{"formula": "SrSbH", "sg": "P21/m", "xc": "r2SCAN+rVV10", "density [g/cm³]": 4.55, "cohesive energy [eV/atom]": 3.04, "states at Fermi level [per eV per atom]": 0.132}
{"formula": "YThSbTe", "sg": "R3m", "xc": "r2SCAN meta-GGA", "share of sunlight that a flat surface absorbs [%]": 53, "plasmonic quality −ε1/ε2 at 800 nm": 0.47, "reflectance at 800 nm [%]": 43, "transmittance of daylight through a film 10 nm thick [%]": 60}
{"formula": "Na3Sr3GaP4", "sg": "P63mc", "experimental value": "volume 25.49 Å³/atom (diffraction)", "xc": "r2SCAN meta-GGA", "volume [Å³/atom]": 25.5}
{"formula": "KNaZrTe3", "sg": "P21/m", "xc": "r2SCAN+rVV10", "density [g/cm³]": 4.10, "cohesive energy [eV/atom]": 3.69}
{"formula": "Ba4Pd3ZnP4", "sg": "R3", "xc": "r2SCAN meta-GGA", "formation energy [eV/atom]": -1.03}
{"formula": "Ba2ThS6", "sg": "P42/nmc", "xc": "an independent-particle absorption spectrum (r2SCAN+rVV10, shifted to HSE06's gap)", "birefringence at 589 nm": 0.122, "refractive index at 589 nm": 2.44, "calculated height of the onset of absorption above the band gap [eV]": 0.37}
{"formula": "RaMg", "sg": "Pm-3m", "xc": "GGA-PBEsol", "logarithmic mean energy of the phonons that couple [meV]": 8.5, "product of λ and the phonons' mean square energy [meV²]": 41}
{"formula": "Ca3Mg3CuTl2", "sg": "P-62m", "xc": "r2SCAN meta-GGA", "net magnetic moment [μB/atom]": 0.00}
{"formula": "CsAu2Bi", "sg": "P4/nmm", "xc": "r2SCAN+rVV10", "density-of-states mass of the electrons [mₑ]": 0.21, "electron mass in the lightest direction [mₑ]": 0.14, "electron mass in the heaviest direction [mₑ]": 0.50, "electrons' distance to the next band at their edge [eV]": 0.40, "density-of-states mass of the holes [mₑ]": 1.91, "hole mass in the lightest direction [mₑ]": 0.41}
{"formula": "KLaCd2O4", "sg": "P-3m1", "xc": "r2SCAN meta-GGA", "formation energy [eV/atom]": -2.01}
{"formula": "AgWO3", "sg": "Pm-3m", "xc": "r2SCAN meta-GGA", "volume [Å³/atom]": 11.8}
{"formula": "C15 ScAl2", "sg": "Fd-3m", "xc": "r2SCAN meta-GGA", "plasmonic quality −ε1/ε2 at 250 nm": 0.56, "reflectance at 250 nm [%]": 56, "transmittance of daylight through a film 10 nm thick [%]": 16, "contrast of the reflectance between polarisations at 250 nm [points]": 0}
{"formula": "KSnN", "sg": "P63mc", "xc": "optB86b-vdW", "formation energy [eV/atom]": -0.17}
{"formula": "protactinium monoxide", "sg": "Pm-3m", "xc": "r2SCAN meta-GGA", "remark": "the magnetic order is undecided", "net magnetic moment [μB/atom]": 0.35}
{"formula": "Y2CoCH2", "sg": "Immm", "xc": "r2SCAN meta-GGA", "formation energy [eV/atom]": -0.62}
{"formula": "Li5BiO5", "sg": "P-1", "xc": "HSE06 hybrid DFT", "formation energy [eV/atom]": -1.65}